Computed values

1. FeNbO4 [Cmmm]: DFT (r2SCAN) (remark: not the ground state) atomic volume 11.1 A^3/atom [expt.: FeNbO4 (P2/c): volume 10.82 Å³/atom (diffraction)]